With SevenNet-0 (machine-learned potential), we obtain for CoNiB (Fmmm) (-1.2% biaxial strain in the (100) plane) a volume of 8.6 Å³ per atom.
With BLYP, we obtain for β-lead(II) fluoride a volume of 18.8 Å³ per atom. When it is measured, the volume is 18.02 Å³/atom (diffraction).
With DFT-PBEsol, we obtain for orthorhombic ordered InP$_{0.25}$Sb$_{0.75}$ (#25) (uniaxially strained by +2.4% along [001]) a volume of 32.4 Å³ per atom.
With SevenNet-0 (machine-learned potential), we obtain for cubic MnZn$_{3}$ (#221) (remark: not the ground state) a volume of 13.8 Å³ per atom. Measurements on it find a volume of 14.38 Å³/atom (diffraction).
Calculations on tetragonal SrHf$_{3}$O$_{6}$ (#123) with DFT-PBEsol yield a volume of 13.4 Å³ per atom.
Calculations on triclinic Sn$_{2}$Si$_{7}$C (#1) (under biaxial strain of -2.4% in the (001) plane) with SevenNet-l3i5 (machine-learned potential) (remark: doubtful: it relaxed to a cell whose proportions differ from the given one's by over 8%) yield a volume of 19.7 Å³ per atom.
With PET-OMat-S (machine-learned potential), we obtain for cubic Na$_{3}$ZnYSe$_{4}$ (#215) a volume of 28.5 Å³ per atom.
Calculations on IrMn (C2/m) (+0.75% biaxial strain in the (001) plane) with DFT-PBEsol yield a volume of 13.2 Å³ per atom. Experiment gives unstrained IrMn (P4/mmm) a volume of 13.53 Å³/atom (diffraction).
Calculations on monoclinic PdPt$_{2}$NiSi$_{4}$ (#6) (at a pressure of 4 GPa) with DFT (LDA) yield a volume of 13.6 Å³ per atom.
With DFT (LDA), we obtain for monoclinic ordered Sc$_{0.5}$Ga$_{0.5}$N (#12) a volume of 10.1 Å³ per atom.
With DFT-PBEsol, we obtain for orthorhombic Pb$_{2}$CdFeO$_{4}$ (#47) a volume of 14.9 Å³ per atom.
With MACE-MPA-0 (machine-learned potential), we obtain for ScTaB4 (Pmmm) a volume of 9.5 Å³ per atom.
Calculations on trigonal magnesium phosphide (Mg$_{3}$P$_{2}$) (#164) (under biaxial strain of -0.5% in the (0001) plane) with PET-OMat-S (machine-learned potential) yield a volume of 19.5 Å³ per atom. Experiment gives unstrained Mg3P2 (Pn-3m) a volume of 20.75 Å³/atom (diffraction).
Calculations on monoclinic ordered AgBr$_{0.5}$I$_{0.5}$ (#12) with GFN1-xTB (tight binding) yield a volume of 27.1 Å³ per atom.
Calculations on rock-salt lanthanum monoselenide (#225) with DFT-PBE yield a volume of 28.5 Å³ per atom. When it is measured, the volume is 27.82 Å³/atom (diffraction).
With MACE-MPA-0 (machine-learned potential), we obtain for rhombohedral AuFeSe$_{2}$ (#160) a volume of 23.9 Å³ per atom.
With PBE+U, we obtain for orthorhombic Ba$_{2}$NiTl$_{2}$O$_{6}$ (#41) a volume of 16.9 Å³ per atom.
Calculations on rhombohedral Li$_{4}$NiHg$_{2}$Sn (#160) (uniaxially strained by +0.8% along [0001]) with PET-OMat-S (machine-learned potential) yield a volume of 16.9 Å³ per atom.
Calculations on monoclinic NaLaScNbO$_{6}$ (#12) (uniaxially strained by +2% along [100]) with DFT (r2SCAN) yield a volume of 12.9 Å³ per atom.
With PET-OMat-S (machine-learned potential), we obtain for orthorhombic TiMnO$_{4}$ (#65) a volume of 10.2 Å³ per atom.
Calculations on CsCl-type ZrRu with DFT-PBEsol yield a volume of 16.9 Å³ per atom. Experiment gives it a volume of 17.21 Å³/atom (diffraction).
Calculations on TaCu (P63/mmc) with revPBE yield a volume of 16.8 Å³ per atom.
With DFT-PBEsol, we obtain for cubic ordered LiTa$_{0.5}$Nb$_{0.5}$O$_{3}$ (#225) (at a pressure of 7.5 GPa) a volume of 11.7 Å³ per atom.
With DFT-PBE, we obtain for orthorhombic calcium carbonate (CaCO$_{3}$) (#40) (under biaxial strain of +2% in the (001) plane) a volume of 13.1 Å³ per atom. Experimentally, unstrained CaCO3 (Ama2) has a volume of 12.22 Å³/atom (diffraction).
With EAM (force field), we obtain for hexagonal Co$_{2}$Al$_{5}$ (#194) a volume of 13.4 Å³ per atom. As measured, it has a volume of 13.67 Å³/atom (diffraction).
With MACE-MPA-0+D3(BJ) (machine-learned potential), we obtain for Hg2TeO3 (Pma2) a volume of 20.8 Å³ per atom. As measured, it has a volume of 19.69 Å³/atom (diffraction).
Calculations on Ca2TiPbO6 (Fm-3m) with PBE+U yield a volume of 13.4 Å³ per atom.
With DFT (LDA), we obtain for monoclinic ordered PbS$_{0.2}$Te$_{0.8}$ (#12) a volume of 30.3 Å³ per atom.
With DFT (r2SCAN), we obtain for alpha-titanium (#194) a volume of 17.3 Å³ per atom. Experiment gives it a volume of 17.66 Å³/atom (diffraction).
With DFT (LDA), we obtain for monoclinic ordered Al$_{0.5}$Ga$_{0.5}$P$_{0.75}$As$_{0.25}$ (#6) a volume of 20.6 Å³ per atom.
Calculations on ZrTiI8 (C2) (-0.5% biaxial strain in the (100) plane) with r²SCAN+D3(BJ) yield a volume of 39.0 Å³ per atom.
With DFT-PBEsol, we obtain for tetragonal TaO$_{2}$H (#123) a volume of 14.0 Å³ per atom.